Computed values

When Pd2TiIn (Fm-3m) is calculated with RPBE, the volume per atom is 17.3 Å³ per atom.

When Ti2GaN MAX phase is calculated with PBE+D3, the volume per atom is 12.6 Å³ per atom.

Experiment gives NiP2 (C2/c) a volume of 14.50 Å³/atom (diffraction). We ran DFT (PBE) on monoclinic NiP2 (C2/c) and found that its volume per atom is 14.9 Å³ per atom.

Experimentally, SnO (P4/nmm) has a volume of 17.46 Å³/atom (diffraction). When alpha-SnO (P4/nmm) is calculated with HSEsol, the volume per atom is 17.0 Å³ per atom.

Experiment gives Cr2(SO4)3 (R-3) a volume of 12.30 Å³/atom (diffraction). When rhombohedral Cr2(SO4)3 (R-3) is calculated with DFT (PBE), the volume per atom is 12.9 Å³ per atom.

We ran DFT (PBEsol) on tetragonal La3Si2 (P4/mbm) and found that its volume per atom is 26.8 Å³ per atom.

Measurements on Cd12Ge17B8O58 (P-4) find a volume of 11.02 Å³/atom (293 K, diffraction). We ran PBE0 on Cd12Ge17B8O58 (P-4) and found that its volume per atom is 11.1 Å³ per atom.

Experimentally, CsGeB3O7 (Pna21) has a volume of 13.69 Å³/atom (293 K, diffraction). When CsGeB3O7 (Pna21) is calculated with HSE06 hybrid DFT, the volume per atom is 14.2 Å³ per atom.

In the lab, Te (P3121) shows a volume of 33.77 Å³/atom (diffraction). We ran DFT (PBE) on trigonal Te (P3121) and found that its volume per atom is 35.0 Å³ per atom.

Experimentally, Cs2In2(Te4O10)(TeO3)2 (P-1) has a volume of 17.95 Å³/atom (298 K, diffraction). When triclinic Cs2In2(Te4O10)(TeO3)2 (P-1) is calculated with DFT-LDA, the volume per atom is 17.0 Å³ per atom.

When Fe3Si (Fm-3m) is measured, the volume is 11.24 Å³/atom (diffraction). We ran rev-vdW-DF2 on D03 Fe3Si and found that its volume per atom is 10.8 Å³ per atom.

Measurements on AuI (P42/ncm) find a volume of 32.48 Å³/atom (diffraction). When tetragonal AuI (P42/ncm) is calculated with HSE06 hybrid DFT, the volume per atom is 41.7 Å³ per atom.

Measurements on Pb3(B3O7)(NO3) (Pnma) find a volume of 13.46 Å³/atom (293 K, diffraction). When Pb3(B3O7)(NO3) (Pnma) is calculated with r2SCAN+D3, the volume per atom is 13.3 Å³ per atom.

Measurements on YSb (Fm-3m) find a volume of 29.28 Å³/atom (diffraction). When rock-salt YSb (Fm-3m) is calculated with vdW-DF-cx, the volume per atom is 28.9 Å³ per atom.

As measured, SnTe (Fm-3m) has a volume of 31.11 Å³/atom (diffraction). We ran PET-OMat (a learned potential that was trained on PBE), at its own relaxed structure and not DFT's on rock-salt SnTe (Fm-3m) and found that its volume per atom is 32.9 Å³ per atom.

In experiments on HfPdSn (F-43m), the volume is 20.83 Å³/atom (diffraction). We ran revPBE+D3 on half-Heusler HfPdSn and found that its volume per atom is 20.6 Å³ per atom.

Measurements on Li2ZrF6 (P-31m) find a volume of 11.09 Å³/atom (diffraction). We ran optB88-vdW on Li2ZrF6 (P-31m) and found that its volume per atom is 11.2 Å³ per atom.

We ran r2SCANh on beta-pyrochlore CsOs2O6 and found that its volume per atom is 14.5 Å³ per atom.

Experimentally, YCo3B2 (P6/mmm) has a volume of 11.01 Å³/atom (diffraction). When YCo3B2 (P6/mmm) is calculated with revTPSS, the volume per atom is 10.6 Å³ per atom.

In the lab, NaH (Fm-3m) shows a volume of 14.53 Å³/atom (diffraction). When NaH (Fm-3m) is calculated with AM05, the volume per atom is 14.2 Å³ per atom.

Measurements on CdCr2O4 (Fd-3m) find a volume of 11.34 Å³/atom (diffraction). We ran MS2 on spinel CdCr2O4 (Fd-3m) and found that its volume per atom is 11.4 Å³ per atom.

Measurements on Ni2MnIn (Fm-3m) find a volume of 14.01 Å³/atom (diffraction). When Heusler Ni2MnIn is calculated with revTPSS, the volume per atom is 13.2 Å³ per atom.

When Na2Ti3O7 (P21/m) is measured, the volume is 12.16 Å³/atom (diffraction). When monoclinic Na2Ti3O7 (P21/m) is calculated with PET-OMat (a learned potential that was trained on PBE), at its own relaxed structure and not DFT's, the volume per atom is 12.5 Å³ per atom.

Experiment gives ZrNi (Cmcm) a volume of 16.65 Å³/atom (diffraction). When CrB-type ZrNi is calculated with r2SCAN+D3, the volume per atom is 16.3 Å³ per atom.